Computed values

YbCa3S4 [#221] | HSE06 | calculated smallest direct band-gap energy Eg,dir: 1.44 eV
Zr3LiPO5 [#156] | HSE06 | calculated smallest direct band-gap energy Eg,dir: 1.52 eV | density ρ: 5.11 g/cm^3 | E_compound − E_competing phases: 178 meV atom⁻¹
MgSiP2 [#115] | HSE06 | calculated smallest direct band-gap energy Eg,dir: 1.54 eV; vs measured: MgSiP2 (chalcopyrite, I-42d): band gap = 2.34 eV (UV-vis-NIR transmittance)
Sb3AsO6 [#1] | HSE06 | calculated smallest direct band-gap energy Eg,dir: 4.25 eV
RhF3 [#167] | HSE06 | calculated smallest direct band-gap energy Eg,dir: 3.27 eV
alpha-ThCl4 | HSE06 | calculated smallest direct band-gap energy Eg,dir: 5.39 eV
CaIn2P2 [P63/mmc] | HSE06 | calculated smallest direct band-gap energy Eg,dir: 1.33 eV
VCu2LiO4 [#82] | HSE06 | calculated smallest direct band-gap energy Eg,dir: 2.50 eV
BiOAt [#129] | HSE06 | calculated smallest direct band-gap energy Eg,dir: 2.00 eV
Bi4CsF13 [#82] | HSE06 | calculated smallest direct band-gap energy Eg,dir: 6.69 eV
AlHTe2 [#6] | HSE06 | calculated smallest direct band-gap energy Eg,dir: 2.22 eV
Cu3N [Pm-3m] | HSE06 | calculated smallest direct band-gap energy Eg,dir: 1.61 eV; vs measured: Cu3N (Pm-3m): smallest direct gap = 2.15 eV (film, deposited in pure N2 at 5.0 Pa, Tauc plot)
AlPO4 [#82] | HSE06 | calculated smallest direct band-gap energy Eg,dir: 7.54 eV | density ρ: 2.13 g/cm^3 | E_compound − E_competing phases: -104 meV atom⁻¹; vs measured: AlPO4 (berlinite, P3121): density = 2.618 g/cm³ (calculated from X-ray cell)
Hf2CsSe3F3 [#147] | HSE06 | calculated smallest direct band-gap energy Eg,dir: 2.23 eV
double perovskite AgCs2AsCl6 | HSE06 | calculated smallest direct band-gap energy Eg,dir: 3.23 eV
MgNaSb [#216] | HSE06 | calculated smallest direct band-gap energy Eg,dir: 1.59 eV